Simulation summary

r2SCAN meta-GGA run on ilmenite-type calcium metastannate, under biaxial strain of +1% in the (0001) plane finished: lattice parameter along the a axis = 5.557 Å, lattice parameter c = 15.17 Å, mass per unit volume = 5.078 g/cm3, average nearest-neighbour interatomic distance = 2.112 Å, smallest first-neighbour distance of oxygen = 2.065 Å, longest center-to-vertex distance in the O coordination polyhedron = 2.463 Å; vs experimental value: unstrained CaSnO3 (R-3): a = 5.487, c = 15.287 Å (diffraction); unstrained CaSnO3 (perovskite type, Pnma): density = 5.572 g/cm³ (X-ray cell volume)
DFT-LDA run on monoclinic Pd3Ni3Na4 (Cm) (remark: doubtful: it includes the strain energy of another functional's geometry) finished: mixing energy relative to Na2Pd3 and Na2Ni3 in the Immm structure = -5.878 meV per atom